Calculated properties

When rhombohedral graphite (C) (space group R-3m) (biaxially strained by +1% in the (0001) plane) is calculated with GFN1-xTB (tight binding) (remark: without LO-TO splitting), the highest zone-center phonon frequency is 1437 cm⁻¹. In experiments on unstrained C (diamond, Fd-3m), the highest zone-centre phonon is 1333 cm⁻¹ (single crystal, confocal micro-Raman). We ran GGA-PBEsol on Ba2ZnN2 (space group I4/mmm) (-3% biaxial strain in the (100) plane, other dimensions held) (remark: without LO-TO splitting) and found that its highest zone-center phonon frequency is 683 cm⁻¹. We ran PET-OMat-S (machine-learned potential) on Ru4Ge3C (space group R3) (+1% axial strain in the [0001] direction) (remark: without LO-TO splitting) and found that its highest zone-center phonon frequency is 544 cm⁻¹. We ran r²SCAN on ordered Cd0.25Zn0.75S0.5Se0.5 (space group R3m) (remark: without LO-TO splitting) and found that its highest zone-center phonon frequency is 334 cm⁻¹. We ran MACE-MPA-0 (machine-learned potential) on MgHfTa2O8 (space group P2) (remark: without LO-TO splitting) and found that its highest zone-center phonon frequency is 819 cm⁻¹. We ran DFT-LDA on ordered Mg0.75Zn0.25O (space group P4/mmm) (remark: without LO-TO splitting) and found that its highest zone-center phonon frequency is 620 cm⁻¹. We ran GGA-PBE on AlBN2 (space group P3m1) (biaxially strained by -2.4% in the (0001) plane) (remark: without LO-TO splitting) and found that its highest zone-center phonon frequency is 1009 cm⁻¹. We ran GGA-PBEsol on TlLiI2 (space group P4/mmm) (remark: without LO-TO splitting) and found that its highest zone-center phonon frequency is 143 cm⁻¹. We ran DFT-LDA on MgBi (space group P-6m2) (biaxially strained by -1% in the (0001) plane) (remark: without LO-TO splitting) and found that its highest zone-center phonon frequency is 208 cm⁻¹. We ran GGA-PBEsol on Pb2ZnS2Se (space group P3m1) (remark: without LO-TO splitting) and found that its highest zone-center phonon frequency is 241 cm⁻¹. When hexagonal WSi2 (biaxially strained by +2% in the (11-20) plane) is calculated with r²SCAN (remark: without LO-TO splitting), the highest zone-center phonon frequency is 407 cm⁻¹. In experiments on WSi2 (I4/mmm), the highest zone-centre phonon is 450 cm⁻¹ (film, Raman scattering). We ran PET-OMat-S (machine-learned potential) on ZnCoF4 (space group Cmmm) (remark: without LO-TO splitting) and found that its highest zone-center phonon frequency is 484 cm⁻¹.